Calculated properties

ordered TaMo4Ge1.5Si1.5 in C2, No. 5 was studied in DFT-r2SCAN, where its cell volume per atom equals 15.0 Å3/atom.
Within MS2, zinc-blende AlAs in F-43m is found to have a cell volume per atom of 23.0 Å3/atom. Experiment gives it a volume of 22.67 Å³/atom (diffraction).
indium monoarsenide was studied in CHGNet 0.3.0 (machine-learned potential), where its cell volume per atom equals 29.6 Å3/atom. As measured, it has a volume of 27.79 Å³/atom (diffraction).
PdCo6AgIn4 in Pmm2, No. 25 was studied in DFT-PBE, where its cell volume per atom equals 17.2 Å3/atom.
Within CHGNet 0.3.0 (machine-learned potential), CuPt-ordered InGaP2 in R3m is found to have a cell volume per atom of 23.1 Å3/atom.
Sr2ZrTiO6 in P4mm was studied in MACE-MPA-0 (machine-learned potential), where its cell volume per atom equals 13.8 Å3/atom.
Si5GeN8 in I-4 was studied in PET-OMAD-S+D3(BJ) (machine-learned potential), where its cell volume per atom equals 9.7 Å3/atom.
hcp nickel in P63/mmc, No. 194 was studied in DFT (LDA), where its cell volume per atom equals 10.1 Å3/atom. In the lab, Ni (Fm-3m) shows a volume of 10.94 Å³/atom (diffraction).
Within PET-OMat-S+D3(BJ) (machine-learned potential), PbTiCl3I3 in P3 is found to have a cell volume per atom of 34.5 Å3/atom.
ordered Ta0.25Nb0.75P in C2, No. 5 was studied in DFT-PBEsol, where its cell volume per atom equals 15.5 Å3/atom.
fluorite protactinium(IV) oxide was studied in DFT-PBEsol, where its cell volume per atom equals 13.1 Å3/atom. Measurements on it find a volume of 14.00 Å³/atom (diffraction).
Within DFT-r2SCAN, AuPb2 in I4/mcm is found to have a cell volume per atom of 26.2 Å3/atom. In the lab, AuPb2 (I4/mcm) shows a volume of 25.13 Å³/atom (diffraction).
Within DFT-r2SCAN, ordered TlAl0.5In0.5Se2 in I-42m, No. 121 is found to have a cell volume per atom of 27.8 Å3/atom.
Within DFT-PBE, ordered Sc0.5Ga0.5N in P4/mmm, No. 123 is found to have a cell volume per atom of 10.8 Å3/atom.
Al3In in I4/mmm was studied in PET-OMat-S (machine-learned potential), where its cell volume per atom equals 19.3 Å3/atom.
Within DFT-PBE, tetragonal tungstia in P4/ncc, No. 130 is found to have a cell volume per atom of 14.2 Å3/atom. Experiment gives it a volume of 13.74 Å³/atom (diffraction).
Within PET-OMat-S (machine-learned potential), Pb4Sn2S4TeSe in C2 is found to have a cell volume per atom of 28.4 Å3/atom.
Within SevenNet-l3i5 (machine-learned potential), Ba2ZrSnO6 in P4/mmm, No. 123 is found to have a cell volume per atom of 15.0 Å3/atom.
Within DFT-PBEsol, CuCrS2 in R3m is found to have a cell volume per atom of 15.7 Å3/atom. Measurements on it find a volume of 16.20 Å³/atom (4 K, diffraction).
Hf2Zr2Si4SeS3 in I4mm was studied in DFT-PBE, where its cell volume per atom equals 17.4 Å3/atom.
Within DFT-r2SCAN, ordered Ge0.5Si0.5O2 in C2221, No. 20 is found to have a cell volume per atom of 14.3 Å3/atom.
Within DFT-PBE, Pb4Hf2TiSnO12 in Imm2 is found to have a cell volume per atom of 14.2 Å3/atom.
ZrZn in Pmma, No. 51 was studied in MACE-MPA-0 (machine-learned potential), where its cell volume per atom equals 18.6 Å3/atom. Measurements on ZrZn (Pm-3m) find a volume of 18.56 Å³/atom (diffraction).
Within DFT-r2SCAN, Sc4AlInN6 in C2/m, No. 12 is found to have a cell volume per atom of 11.1 Å3/atom.
Within DFT-PBEsol, Li4AlTaO6 in Amm2, No. 38 is found to have a cell volume per atom of 10.5 Å3/atom.
Sn2Ge4TeSe5 in P1, No. 1 was studied in DFT (LDA), where its cell volume per atom equals 23.8 Å3/atom.
Within MACE-MPA-0 (machine-learned potential), beta-TaNO in P21/c, No. 14 is found to have a cell volume per atom of 10.9 Å3/atom. As measured, it has a volume of 10.76 Å³/atom (diffraction).
GeSiN2O in Cc was studied in DFT-PBE, where its cell volume per atom equals 13.2 Å3/atom.
ordered ZnS0.25Se0.5Te0.25 in P3m1, No. 156 was studied in MACE-MPA-0 (machine-learned potential), where its cell volume per atom equals 24.3 Å3/atom.
scheelite-type AgO4I was studied in DFT-PBEsol, where its cell volume per atom equals 13.7 Å3/atom. As measured, it has a volume of 14.51 Å³/atom (diffraction).
Within PET-MAD-S 1.6 (machine-learned potential), ZrPtSi2 in Pmn21, No. 31 is found to have a cell volume per atom of 15.7 Å3/atom.
Within PBE+D3, ordered Al0.75In0.25N in Pm-3m, No. 221 is found to have a cell volume per atom of 9.8 Å3/atom.